Computed values

Compound	Space group	Case	Functional	Remark	Result	measured
tetragonal In2AuBaGe	#107	V_{Au}^{0} defect, vs. pure elements, 25 atoms/cell	r2SCAN+SOC	doubtful: it includes the strain energy of another functional's geometry	E_form 1.52 eV	-
monoclinic ZrS2I2	#12	atomically thin sheet, 1L nanosheet	r2SCAN+D3(BJ)-ATM	-	electron affinity 4.56 eV	-
MgAl2Se2S2	C2	-	GGA-PBEsol	-	V/N 23.1 Å³ per atom	-
tetragonal IrBa2O4	#139	-	TM	-	density of states within about 0.2 eV of the Fermi energy 0.543 states/eV per atom	-
wurtzite-stannite HgCu2SiS4	-	-	HSE	-	length of lattice vector a 7.629 Å; lattice constant b 6.517 Å; length of lattice vector c 6.290 Å	a = 7.592, b = 6.484, c = 6.269 Å (cell quoted from ICSD entry 627928, on the paper's own axes)
rhombohedral Ga7Te10	#155	Sb_{Te} defect (site 1 of 5), 1 out of 20	r²SCAN	-	calculated largest eigenvalue gap in the neighborhood of the Fermi level 1.191 eV; calculated gap between the highest occupied and lowest unoccupied levels 0.000 eV	-
SnSTe	Imma	(110) surface, 5.5 Å film	GGA-PBEsol	-	average nearest-neighbor distance 2.598 Å; film thickness t from the outermost nuclear positions 3.666 Å; min. internuclear distance 2.426 Å	-
ZrS	P4/nmm	(100) surface, 5.4 Å film	HSE03	doubtful: the cell's symmetry or starting geometry may have kept it from a lower structure	density of states within about 0.2 eV of the Fermi energy 0.802 states/eV per atom	-
tetragonal SnAg2CaS4	#121	S_{Sn}^{0} defect, periodic cell with 32 atoms	r²SCAN	-	calculated largest eigenvalue gap in the neighborhood of the Fermi level 0.803 eV; calculated gap between the highest occupied and lowest unoccupied levels 0.803 eV	-
CdO	-	(101)-oriented film, roughly 10 Å in thickness, outermost Cd sites occupied by Hg	WC	-	electron affinity 4.97 eV	-
tetragonal PtFeZr2Sb2	#122	Mn_{Fe} defect, 1 out of 4	optPBE-vdW	-	calculated largest eigenvalue gap in the neighborhood of the Fermi level 0.627 eV; calculated gap between the highest occupied and lowest unoccupied levels 0.000 eV	-
orthorhombic In6TiSc5	#71	-	HISS	-	calculated bandgap 0.00 eV	-
tetragonal AlPd6Y	#123	-	r²SCAN	-	length of lattice vector a 4.043 Å; length of lattice vector c 7.762 Å	-
ordered Ba0.5Sr0.5Au2	-	(100)-oriented film, approximately 7 Å in thickness, {11-20}-oriented in the parent hexagonal frame, silver in place of the outermost gold	r²SCAN	-	density of states within about 0.2 eV of the Fermi energy 0.311 states/eV per atom	-
rhombohedral NbInO3	#148	atomically thin sheet, 2-layer slab	rVV10	-	energy of cleavage 0.36 J/m²	-
monoclinic Ag3SbTe4	#12	Ag_{Te}^{0} defect (next to 4 Ag and 2 Sb), vs. pure elements, 24 atoms/cell	GGA-PBEsol	-	E_form 0.84 eV	-